| formula | space group | case | functional | remark | result | measured |
|---|---|---|---|---|---|---|
| Sr3N2 | Ia-3 | - | DFT-r2SCAN | - | magnetic moment per atom 0.00 μB/atom | - |
| CaLaNiFeO$_6$ | Pc, monoclinic | (111)-oriented surface | DFT-r2SCAN | may be polar | surface formation energy 1.25 J/m^2 | - |
| Sc$_2$Ni$_2$Sn intermetallic | Cmmm, orthorhombic | - | DFT-r2SCAN | - | magnetic moment per atom 0.00 μB/atom | - |
| MnPt$_7$Ge$_2$ (manganese platinum germanide) | I4/mmm, tetragonal | - | DFT-r2SCAN | - | shear elastic modulus 63 GPa; Young modulus 171 GPa | - |
| Zr$_2$CN | R$\bar{3}$m, rhombohedral | - | DFT-r2SCAN | - | shear elastic modulus 180 GPa; Young modulus 435 GPa | - |
| HgCrO(PO$_4$) | C2/c, monoclinic | - | r²SCAN+U | - | density 6.41 g/cm^3; energy relative to competing phases 4 meV/atom | - |
| chalcopyrite MgSiN2 | I-42d | - | diffusion Monte Carlo on cohesion (with LDA's fixed nodes, against r²SCAN) | - | DMC correction to E$_{coh}$ -0.01 eV atom⁻¹ | - |
| NbVCo intermetallic | Amm2, orthorhombic | - | DFT-PBEsol | - | calculated energy gap 0.00 eV | - |
| NbNi$_{12}$Sb$_3$ (niobium nickel antimonide) | P4/mmm, tetragonal | - | DFT-r2SCAN | - | formation energy from the elements -0.13 eV atom⁻¹ | - |
| Sc2Ni12P7 | P-6 | compare: mixture | RPBE | - | volume V from the Hammer–Hansen–Nørskov functional (RPBE) 12.31 Å^3/atom; RPBE formation energy -0.717 eV atom⁻¹ | volume 12.20 Å³/atom (295 K, diffraction) |
| La$_3$PSe$_2$ | Immm, orthorhombic | - | DFT-r2SCAN | - | V/N 28.2 Å^3/atom | - |
| CaP | P-62m | - | DFT-r2SCAN | - | formation energy from the elements -1.28 eV atom⁻¹ | - |
| TaFeP (tantalum iron phosphide) | Pnma, orthorhombic | (210)-oriented surface, spin polarization neglected | DFT-r2SCAN | - | WF 4.37 eV | - |
| MnAl2Te4 | I-42m | (112) surface | r²SCAN+rVV10 | may be polar | surface formation energy 0.58 J/m^2 | - |
| La$_{12}$Ni$_6$Te (lanthanum nickel telluride) | Im$\bar{3}$, cubic | (100)-oriented surface, spin polarization neglected | DFT-r2SCAN | - | WF 2.85 eV | - |
| Cs$_2$LiBr$_3$ (cesium lithium bromide) | Cmcm, orthorhombic | - | r²SCAN+rVV10 | - | formation energy from the elements -1.95 eV atom⁻¹ | - |
| CrMn$_3$P$_4$ (chromium manganese phosphide) | Pm, monoclinic | - | DFT-r2SCAN | - | formation energy from the elements -0.55 eV atom⁻¹ | - |
| RbYTe$_2$ (rubidium yttrium telluride) | P6$_3$/mmc, hexagonal | - | DFT-r2SCAN | - | magnetic moment per atom 0.00 μB/atom | - |
| La$_4$IrO$_7$ (lanthanum iridium oxide) | C2/m, monoclinic | - | DFT-r2SCAN | the magnetic order is undecided | maximum magnetic moment on an individual atom 0.17 μ_B; saturation magnetisation μ_0M_s 0.02 T; spin polarization ratio at the Fermi energy (absolute value) 26 %; magnetic energy difference ΔE = E$_{other}$ − E$_{FM}$ (lowest-energy other order) 0.0 meV per magnetic atom | - |
| B19 TiPd | - | (001)-oriented surface | DFT-r2SCAN | - | surface formation energy 1.68 J/m^2 | - |
| Sc$_4$CoNi$_2$ intermetallic | R$\bar{3}$m, rhombohedral | - | DFT-r2SCAN | - | compression modulus 89 GPa | - |
| Ta$_5$Mo$_6$Fe intermetallic | Immm, orthorhombic | - | DFT-r2SCAN | - | compression modulus 232 GPa | - |
| K$_2$MnO$_4$ (potassium manganese oxide) | Pnma, orthorhombic | - | r²SCAN+U | - | formation energy from the elements -1.69 eV atom⁻¹ | formation enthalpy -1180 kJ/mol (orthorhombic) |
| AlPO$_4$ | P2$_1$, monoclinic | - | DD-r²SCANH | - | calculated energy gap 10.61 eV | AlPO4 (phase not stated): optical gap 8.1 eV |